{"formula": "Cs2PbO3", "sg": "Cmc21, orthorhombic", "case": "Sb at the Pb position, 1 in every 6 substituted", "xc": "PBEsol", "lattice constant a [Å]": 11.35, "lattice constant b [Å]": 7.709, "lattice constant c [Å]": 6.097, "mean distance from the doped site to its 5 nearest neighbours [Å]": 1.987, "change in volume per atom [%]": 0.257}
{"formula": "ordered In0.5GaAl0.5O3", "sg": "R3, rhombohedral", "xc": "PBE", "lattice constant a [Å]": 5.123, "lattice constant c [Å]": 13.77}
{"formula": "ordered Cs0.5Rb0.5I", "sg": "R-3m, rhombohedral", "xc": "PBE", "lattice constant a [Å]": 5.417, "lattice constant c [Å]": 26.61}
{"formula": "Cr3Ga", "sg": "Pm-3n", "case": "Hg substituting for Ga, 25% Hg", "xc": "PBEsol", "lattice constant a [Å]": 4.599, "mean distance from the doped site to its 12 nearest neighbours [Å]": 2.646, "change in volume per atom [%]": 3.616}
{"formula": "Li7Mg", "sg": "P-6m2, hexagonal", "xc": "PBEsol", "lattice constant a [Å]": 6.075, "lattice constant c [Å]": 5.031}
{"formula": "TaSi2", "sg": "P3112, trigonal", "case": "Sb at the Si position, 1 in every 18 substituted", "xc": "PBEsol", "lattice constant a [Å]": 4.801, "lattice constant c [Å]": 6.605, "mean distance from the doped site to its 14 nearest neighbours [Å]": 2.913, "change in volume per atom [%]": 2.342}
{"formula": "ordered In0.5Ga0.5N", "sg": "P3m1, trigonal", "case": "P at the N position (site 3 of 6), 1 in every 18 substituted", "xc": "PBEsol", "lattice constant a [Å]": 3.389, "lattice constant c [Å]": 16.64, "mean distance from the doped site to its 4 nearest neighbours [Å]": 2.281, "change in volume per atom [%]": 3.255}
{"formula": "CdCl2", "case": "sheet", "xc": "PBEsol", "lattice constant a [Å]": 3.825, "height between the outermost atoms [Å]": 2.862}
{"formula": "PtZn2", "sg": "Fm-3m", "case": "Au substituting for Pt, 1 in 8", "xc": "PBE", "lattice constant a [Å]": 6.000, "mean distance from the doped site to its 8 nearest neighbours [Å]": 2.673, "change in volume per atom [%]": 1.096}
{"formula": "ordered Sn0.4Si0.6C", "sg": "P3m1, trigonal", "xc": "PBE", "lattice constant a [Å]": 3.298, "lattice constant c [Å]": 13.59}
{"formula": "Y4As2S3", "sg": "P-6m2, hexagonal", "xc": "PBEsol", "lattice constant a [Å]": 8.178, "lattice constant c [Å]": 3.823, "density [g/cm³]": 4.512, "mean distance to the nearest neighbour [Å]": 2.717, "mean distance from As to its 6 nearest neighbours [Å]": 3.038}
{"formula": "InGaMgO4", "sg": "R3m, rhombohedral", "xc": "PBEsol", "lattice constant a [Å]": 3.345, "lattice constant c [Å]": 25.30, "density [g/cm³]": 5.542, "mean distance to the nearest neighbour [Å]": 1.988, "mean distance from Mg to its 4 nearest neighbours [Å]": 1.984}
{"formula": "ScTaC2", "sg": "R-3m, rhombohedral", "case": "S at the C position, 1 in every 14 substituted", "xc": "PBEsol", "lattice constant a [Å]": 3.202, "lattice constant c [Å]": 15.92, "mean distance from the doped site to its 6 nearest neighbours [Å]": 2.424, "change in volume per atom [%]": 3.054}
{"formula": "ReRu", "sg": "P-3m1, trigonal", "xc": "PBE", "lattice constant a [Å]": 2.749, "lattice constant c [Å]": 8.777, "density [g/cm³]": 16.61, "mean distance to the nearest neighbour [Å]": 2.669, "shortest distance between two atoms [Å]": 2.669}
{"formula": "HfWN2", "sg": "P3", "xc": "PBE", "lattice constant a [Å]": 5.253, "lattice constant c [Å]": 5.856}
{"formula": "Sn2CGe", "sg": "Cm, monoclinic", "case": "B at the Sn position (next to 1 C), 1 in every 18 substituted", "xc": "PBE", "lattice constant a [Å]": 12.92, "lattice constant b [Å]": 3.859, "lattice constant c [Å]": 11.43, "mean distance from the doped site to its nearest neighbour [Å]": 1.562, "change in volume per atom [%]": -3.974}
{"formula": "ordered Mg0.2Zn0.8O", "sg": "I4/mmm, tetragonal", "case": "Cu at the Zn position (site 2 of 2), 1 in every 20 substituted", "xc": "r2SCAN", "lattice constant a [Å]": 2.996, "lattice constant c [Å]": 21.46, "mean distance from the doped site to its 6 nearest neighbours [Å]": 2.132, "change in volume per atom [%]": -0.081}
{"formula": "Co3NiSi2", "sg": "P21/m", "xc": "LDA", "lattice constant a [Å]": 4.799, "lattice constant b [Å]": 3.658, "lattice constant c [Å]": 6.914, "density [g/cm³]": 7.982, "mean distance to the nearest neighbour [Å]": 2.269, "β of the conventional cell [°]": 91.10}
{"formula": "ScAlO3", "sg": "R3c, rhombohedral", "case": "Ti at the Sc position, 1 in every 8 substituted", "xc": "PBEsol", "lattice constant a [Å]": 5.059, "lattice constant c [Å]": 13.17, "mean distance from the doped site to its 6 nearest neighbours [Å]": 2.069, "change in volume per atom [%]": -0.225}
{"formula": "HfVS4", "sg": "P2/m, monoclinic", "xc": "PBE+D3(BJ)", "lattice constant a [Å]": 5.586, "lattice constant b [Å]": 3.406, "lattice constant c [Å]": 5.918, "density [g/cm³]": 5.274, "mean distance to the nearest neighbour [Å]": 2.411, "β of the conventional cell [°]": 90.12}
{"formula": "Ti3Pd5", "sg": "P4/mmm, tetragonal", "case": "Li at the Pd position (next to 5 Pd and 5 Ti), 1 in every 20 substituted", "xc": "PBE", "lattice constant a [Å]": 3.295, "lattice constant c [Å]": 11.52, "mean distance from the doped site to its 10 nearest neighbours [Å]": 2.734, "change in volume per atom [%]": -0.387}
{"formula": "Ti4C3N", "sg": "Pm-3m, cubic", "case": "Cl at the C position, 1 in every 12 substituted", "xc": "PBEsol", "lattice constant a [Å]": 4.316, "mean distance from the doped site to its 6 nearest neighbours [Å]": 2.337, "change in volume per atom [%]": 3.246}
{"formula": "PdS2", "sg": "Pbca", "xc": "LDA", "lattice constant a [Å]": 5.465, "lattice constant b [Å]": 5.526, "lattice constant c [Å]": 7.002, "measured": "a = 5.46, b = 5.541, c = 7.531 Å (powder, on the paper's own axes)"}
{"formula": "NiAl7", "sg": "I4/mmm", "case": "Ga substituting for Al (next to 12 Al), 14.3% Ga", "xc": "PBEsol", "lattice constant a [Å]": 3.921, "lattice constant c [Å]": 15.65, "mean distance from the doped site to its 12 nearest neighbours [Å]": 2.843, "change in volume per atom [%]": 0.471}